PBEsol predicts that CdMg2Se3 (Cc) has an average distance between Cd and its 4 nearest neighbours of 2.634 Å. PBEsol gives BeCu2I4 (I-42m) a bulk elastic modulus of 28 GPa. PBEsol predicts that BeHg3S4 (P-43m) has a reciprocal of the direction-averaged inverse hole effective mass of 0.870 m_0, a polycrystalline shear modulus in the Voigt-Reuss-Hill approximation of 22.96 GPa, an E_VRH of 61.91 GPa, a c11 of 86.47 GPa, a c12 of 58.86 GPa and a c44 of 32.27 GPa. AM05 gives MgIn2GeN4 (I-42m) a formation enthalpy of -0.34 eV atom⁻¹. In the lab, CdO (Fm-3m) shows a smallest direct gap of 2.29 eV (polycrystal, optical, degenerate n-type, annealed at 1000 C, Burstein-shifted, photocurrent spectroscopy). LAK gives rock-salt CdO a computed smallest valence-to-conduction band gap at the same k-point of 1.323 eV. PBEsol predicts that antiperovskite InNSc3 has a computed Eg of 0.00 eV. PET-MAD-S 1.6 (machine-learned potential) predicts that BeCdO2 (I-42d) (1.5 GPa) has a volume per atom of 10.2 A^3/atom. Experiment gives O4SiZr (I41/amd) a band gap of 7.1 eV (estimate from synchrotron-excited luminescence spectra). HSE06 gives zircon (O4SiZr) a computed Eg of 6.47 eV.